Simulation summary

monoclinic Hf2NbSe6 (space group C2/m, monoclinic) was studied in TM, where its density of states within about 0.2 eV of the Fermi energy equals 0.370 states/eV per atom. tetragonal Au5AgSb (space group P4/mmm, tetragonal) (-1.5% isotropic strain within the (100) plane) was studied in SCAN+rVV10, where its calculated electronic band gap equals 0.00 eV. Within PBEsol, orthorhombic CsCu2Br3 (space group Cmcm, orthorhombic) is found to have a volume per atom of 28.9 A^3/atom. In experiments on it, the volume is 29.52 Å³/atom (diffraction). Within WC, Sr2In6Sn (space group P-3m1) (remark: doubtful) is found to have a density of states within about 0.2 eV of the Fermi energy of 0.476 states/eV per atom. Within PBEsol+SOC, K3CeP2S8 (space group P21/c) is found to have a calculated electronic band gap of 0.00 eV. Within HSE06, tetragonal RuAu7 (space group I4/mmm, tetragonal) is found to have a net spin moment of 0.00 μ_B/atom. Within MS-PBEl, orthorhombic V3Al (space group Cmcm, orthorhombic) (remark: doubtful: the average over energy may be far from the value at the Fermi level itself, and can even change the other way) is found to have a density of states within about 0.2 eV of the Fermi energy of 0.676 states/eV per atom. Within PBEsol, rhombohedral NaAlS2 (space group R3m, rhombohedral) is found to have a hole conductivity effective mass (directional harmonic mean) of 0.790 m_e and a median optical transition energy E_med of 6.245 eV. monoclinic Ti4CoAl3 (space group Cm, monoclinic) (-0.5% isotropic strain within the (001) plane) was studied in PBEsol, where its density of states within about 0.2 eV of the Fermi energy equals 0.963 states/eV per atom, its energy difference ΔE with respect to the unstrained lattice equals 0.454 meV per atom and its mean in-plane normal stress in the tension-positive convention equals -0.848 GPa. Ba5Hg (space group C2/m) was studied in r2SCAN, where its Debye temperature from elastic wave velocities equals 107.1 K. monoclinic Cs2KHTe2O8 (space group C2/m, monoclinic) was studied in DD-r2SCANH+SOC, where its calculated Eg^dir equals 7.363 eV. tetragonal Pd12AuSn3 (space group P4/mmm, tetragonal) (uniaxial strain ∥ [001]: -2%) was studied in r2SCAN, where its calculated electronic band gap equals 0.00 eV. Within AK13, pre-perovskite lead titanate is found to have a conduction-band effective mass of 1.19 m_e. Within r2SCAN, trigonal Cs2Li4UO6 (space group P-3m1, trigonal) is found to have a formation energy from the elements of -2.29 eV atom⁻¹. A 2D form of HfSnTeS3 was studied in PBEsol (remark: doubtful: differences from other cells or methods may come from unequal k-meshes, smearings or other settings), where its average in-plane Young's modulus of the sheet equals 55.33 N/m. Within PBEsol, cubic Gd3SnN (space group Pm-3m, cubic) is found to have a formation energy from the elements of -1.17 eV atom⁻¹. Within r2SCAN, orthorhombic MnRh2WO8 (space group Cmmm, orthorhombic) (-1.2% isotropic strain within the (100) plane) is found to have a distance from tungsten to the furthest atom in its first coordination sphere of 1.925 angstrom and a (100) out-of-plane strain of 0.532 %. Within LDA, hexagonal lanthanum yttrium oxide (space group P-6m2, hexagonal) (-0.8% isotropic strain within the (0001) plane) is found to have a hole conductivity effective mass (directional harmonic mean) of 1.517 m_e, an energy difference ΔE with respect to the unstrained lattice of 1.873 meV per atom and a mean in-plane normal stress in the tension-positive convention of -1.747 GPa. monoclinic BaCaCu8Sb4 (space group C2/m, monoclinic) was studied in MACE-MPA-0 (machine-learned potential) (remark: without LO-TO splitting), where its maximum zone-center phonon frequency (no LO-TO splitting) equals 217 cm^-1. Within PET-OMAD-S (machine-learned potential), tetragonal Li8Ag (space group I4/mmm, tetragonal) is found to have a formation energy from the elements of -0.06 eV atom⁻¹. Within r2SCAN, tetragonal Zr8FeCoZn2 (space group I4/mmm, tetragonal) is found to have a C13 of 85.29 GPa, a C33 of 141.6 GPa, a C44 of 62.36 GPa, a maximum local spin moment of 1.622 μB, a νH of 0.303 and an aggregate compressional wave velocity VP of 5.019 km/s. tetragonal KLaSn2O6 (space group P4/mmm, tetragonal) (under uniaxial strain of +2.4% in the [100] direction, other dimensions fixed) was studied in SCAN (remark: doubtful), where its hole conductivity effective mass (directional harmonic mean) equals 1.858 m_e. Within HSE06, cubic CoPd7 (space group Fm-3m, cubic) (remark: doubtful) is found to have a net spin moment of 0.61 μ_B/atom. Within r2SCAN, monoclinic Sr3WSe6 (space group C2/m, monoclinic) is found to have a median optical transition energy E_med of 1.042 eV. Within rev-vdW-DF2, hexagonal germanium diiodide (space group P63mc, hexagonal) (cell parameters taken from GeAt2) is found to have a hole conductivity effective mass (directional harmonic mean) of 1.673 m_e. Within PET-MAD-S 1.6 (machine-learned potential), orthorhombic Cs2RbCd12As9 (space group Cmmm, orthorhombic) is found to have a lowest ω_opt(Γ) (< 0 if imaginary) of 34.98 cm^-1. Within WC, WAs (space group I41md) (on the lattice of TaAs) is found to have a density of states within about 0.2 eV of the Fermi energy of 0.715 states/eV per atom and a mean magnitude of the group velocity on the Fermi surface of 3.683 10⁵ m/s. triclinic C14H14Cl2N2OZn (space group P-1, triclinic) (under an applied pressure of 2 GPa) was studied in r2SCAN (remark: doubtful), where its conduction-band effective mass equals 7.12 m_e. tetragonal CrCo2NiN (space group P4/mmm, tetragonal) was studied in BEEF-vdW, where its calculated electronic band gap equals 0.00 eV. MnGaGe (space group P4/nmm) (spins ferromagnetic) was studied in LAK, where its net spin moment equals 1.09 μ_B/atom. Experimentally, MnGaGe (Cu2Sb type, P4/nmm) has a saturation moment per atom of 0.553 μB. Within r2SCAN, hexagonal MnMoF6 (space group P63/mmc, hexagonal) is found to have a net spin moment of 0.88 μ_B/atom. Within LAK, sinoite (disilicon dinitride oxide) is found to have a hole conductivity effective mass (directional harmonic mean) of 2.361 m_e.